First-principles data

InGaSe2 (indium gallium selenide) (space group R3m, no. 160) | MACE-MPA-0+D3(BJ) (machine-learned potential) (remark: without LO-TO splitting) | maximum zone-center phonon frequency (no LO-TO splitting) 258 cm-1
Ta2TiCN2 (space group P-6m2, no. 187) | PET-OMat-S (machine-learned potential) (remark: without LO-TO splitting) | maximum zone-center phonon frequency (no LO-TO splitting) 651 cm-1
CaPbHf2O6 (calcium lead hafnium oxide) (space group Amm2, no. 38) | MACE-MPA-0 (machine-learned potential) (remark: without LO-TO splitting) | maximum zone-center phonon frequency (no LO-TO splitting) 748 cm-1
SnGeSeTe (space group R3m) | DFT (LDA) (remark: without LO-TO splitting) | maximum zone-center phonon frequency (no LO-TO splitting) 170 cm-1
hafnium(IV) selenide, two-dimensional (2D) nanosheet, on the lattice of HfS2 | DFT-PBEsol (remark: without LO-TO splitting) | maximum zone-center phonon frequency (no LO-TO splitting) 239 cm-1
PbGeSTe (space group R3m, no. 160) | PET-OMat-S (machine-learned potential) (remark: without LO-TO splitting) | maximum zone-center phonon frequency (no LO-TO splitting) 191 cm-1
LiHgP (lithium mercury phosphide) (space group F-43m, no. 216), +3% biaxial strain in the (111) plane | DFT-PBE (remark: without LO-TO splitting) | maximum zone-center phonon frequency (no LO-TO splitting) 243 cm-1
zirconium nitride fluoride (space group F-43m, no. 216) | DFT-PBE (remark: without LO-TO splitting) | maximum zone-center phonon frequency (no LO-TO splitting) 503 cm-1
Co-Pt-Ni compound CoPt2Ni (space group Cm, no. 8) | EAM (force field) (remark: without LO-TO splitting) | maximum zone-center phonon frequency (no LO-TO splitting) 255 cm-1
ZrRuN2 (zirconium ruthenium nitride) (space group R-3m, no. 166), +3% uniaxial strain along [11-20], other dimensions held | SevenNet-0+D3(BJ) (machine-learned potential) (remark: without LO-TO splitting) | maximum zone-center phonon frequency (no LO-TO splitting) 376 cm-1
Ti4Ge3C (space group P-43m, no. 215) | PET-MAD-S 1.6 (machine-learned potential) (remark: without LO-TO splitting) | maximum zone-center phonon frequency (no LO-TO splitting) 590 cm-1
Zr2Si3C5 (space group R3m, no. 160) | MACE-MPA-0 (machine-learned potential) (remark: without LO-TO splitting) | maximum zone-center phonon frequency (no LO-TO splitting) 752 cm-1
rock-salt TiN (space group Fm-3m), +0.75% biaxial strain in the (110) plane | PET-OMat-S (machine-learned potential) (remark: without LO-TO splitting) | maximum zone-center phonon frequency (no LO-TO splitting) 485 cm-1
SnHf2GeO8 (space group Immm, no. 71), at 2.5 GPa | DFT-PBEsol (remark: without LO-TO splitting) | maximum zone-center phonon frequency (no LO-TO splitting) 792 cm-1
zinc-blende gallium monophosphide (space group F-43m, no. 216) | DFT (LDA) (remark: without LO-TO splitting) | maximum zone-center phonon frequency (no LO-TO splitting) 369 cm-1; vs lab value: highest zone-centre phonon 366 cm⁻¹ (300 K, infrared reflectivity)
B2NP (space group P-4m2, no. 115) | MACE-MPA-0 (machine-learned potential) (remark: doubtful: it relaxed to a cell whose proportions differ from the given one's by over 8%; without LO-TO splitting) | maximum zone-center phonon frequency (no LO-TO splitting) 607 cm-1
Nb4S3O5, sheet | PET-OMat-S (machine-learned potential) (remark: without LO-TO splitting) | maximum zone-center phonon frequency (no LO-TO splitting) 635 cm-1
diamond (carbon) | r2SCAN+D3(BJ)-ATM (remark: without LO-TO splitting) | maximum zone-center phonon frequency (no LO-TO splitting) 1328 cm-1; vs lab value: highest zone-centre phonon 1332 cm⁻¹ (diamond, single crystal, Raman)
HfTi2TaN4 (space group P3m1) | PET-OMAD-S (machine-learned potential) (remark: without LO-TO splitting) | maximum zone-center phonon frequency (no LO-TO splitting) 694 cm-1
Ta2TiC2 (tantalum titanium carbide) (space group R-3m, no. 166) | PET-OMat-S (machine-learned potential) (remark: without LO-TO splitting) | maximum zone-center phonon frequency (no LO-TO splitting) 641 cm-1
LiNa2SbO4 (space group P-6m2, no. 187), +1% biaxial strain in the (0001) plane | DFT-PBEsol (remark: without LO-TO splitting) | maximum zone-center phonon frequency (no LO-TO splitting) 788 cm-1
γ-TiH (space group P42/mmc), +2.4% biaxial strain in the (001) plane | DFT (r2SCAN) (remark: without LO-TO splitting) | maximum zone-center phonon frequency (no LO-TO splitting) 1415 cm-1
hafnium zirconate (space group P-4m2, no. 115), +2% biaxial strain in the (001) plane | DFT-PBE (remark: without LO-TO splitting) | maximum zone-center phonon frequency (no LO-TO splitting) 614 cm-1
RuTiCN (space group Cm, no. 8) | PET-MAD-S 1.6 (machine-learned potential) (remark: without LO-TO splitting) | maximum zone-center phonon frequency (no LO-TO splitting) 769 cm-1